1. trigonal ZrGe2O6 [P-31m, #162]: rigid-ion Morse (force field) (remark: without LO-TO splitting) top optical phonon 913 cm-1
2. Cu2InGaSe2O2 [Fmm2]: DFT (PBEsol) (remark: without LO-TO splitting) top optical phonon 500 cm-1
3. orthorhombic HfCs2Se3 [Cmcm, #63]: r2SCAN meta-GGA (remark: without LO-TO splitting) top optical phonon 258 cm-1
4. rhombohedral CrBaF6 [R-3m, #166], under an applied pressure of 8 GPa: DFT (PBEsol) (remark: without LO-TO splitting) top optical phonon 647 cm-1
5. orthorhombic Ga2Al2SbAs3 [Pmm2, #25]: r2SCAN meta-GGA (remark: without LO-TO splitting) top optical phonon 377 cm-1
6. trigonal Zn2CaP2 [P-3m1, #164], [11-20] axis strained uniaxially by +1.5%: DFT (PBEsol) (remark: without LO-TO splitting) top optical phonon 297 cm-1
7. cubic PdRb2H6 [Fm-3m, #225], [110] axis strained uniaxially by +0.8%: DFT (PBEsol) (remark: without LO-TO splitting) top optical phonon 1950 cm-1
8. rhombohedral Al5N2P3 [R3m, #160]: r2SCAN meta-GGA (remark: without LO-TO splitting) top optical phonon 750 cm-1
9. orthorhombic CdHgSe2 [Pmc21, #26]: r2SCAN meta-GGA (remark: without LO-TO splitting) top optical phonon 186 cm-1
10. K2YBiS4 [P2/m], +2.25% uniaxial strain along [100], other dimensions held: PET-OMAD-S (machine-learned potential) (remark: without LO-TO splitting) top optical phonon 255 cm-1
11. cubic ZnNiCoZr [F-43m, #216], +1% [111] uniaxial strain, lateral dimensions fixed: DFT (PBEsol) (remark: without LO-TO splitting) top optical phonon 230 cm-1
12. Ni8SnGe [C2/m], on the lattice of Pd8SnGe: DFT (PBEsol) (remark: without LO-TO splitting) top optical phonon 198 cm-1
13. BaSrTe2 [P4/mmm]: r2SCAN meta-GGA (remark: without LO-TO splitting) top optical phonon 118 cm-1
14. MgGeO3 [R32], on the lattice of MgSiO3: r2SCAN meta-GGA (remark: without LO-TO splitting) top optical phonon 808 cm-1; vs experiment: unstrained MgGeO3 (R-3): highest zone-centre phonon 722 cm⁻¹ (powder, Raman and infrared spectroscopy)
15. rhombohedral PbGeSi3 [R3m, #160], in the unit cell of SnGeSi3: PET-OMat-S (machine-learned potential) (remark: without LO-TO splitting) top optical phonon 470 cm-1
16. monoclinic Cu2Y2Zn2As3P [Cm, #8], (001) plane strained biaxially by -2%: r2SCAN meta-GGA (remark: without LO-TO splitting) top optical phonon 292 cm-1
17. orthorhombic Cd3S2Se [Immm, #71]: DFT (PBEsol) (remark: without LO-TO splitting) top optical phonon 237 cm-1
18. orthorhombic Al3Ag4 [Immm, #71], (001) plane strained biaxially by +2%: PET-MAD-S 1.6 (machine-learned potential) (remark: without LO-TO splitting) top optical phonon 281 cm-1
19. orthorhombic magnesium titanate [Cmcm, #63]: r2SCAN meta-GGA (remark: without LO-TO splitting) top optical phonon 716 cm-1; vs experiment: MgTiO3 (R-3): highest zone-centre phonon 714 cm⁻¹ (powder, 293 K, Raman spectroscopy)
20. Heusler InPd2Mn: HSE06 hybrid DFT (remark: without LO-TO splitting) top optical phonon 181 cm-1
21. monoclinic Ti2LaKO6 [C2/m, #12]: r2SCAN meta-GGA (remark: without LO-TO splitting) top optical phonon 834 cm-1
22. tetragonal CdMgSi2As4 [I-4, #82]: r2SCAN meta-GGA (remark: without LO-TO splitting) top optical phonon 390 cm-1
23. chalcopyrite ZnSnP2 [I-42d], +1.6% uniaxial strain along [001], other dimensions held: DFT-LDA (remark: without LO-TO splitting) top optical phonon 353 cm-1
24. monoclinic GaAlAsSb [Cc, #9]: DFT-LDA (remark: without LO-TO splitting) top optical phonon 350 cm-1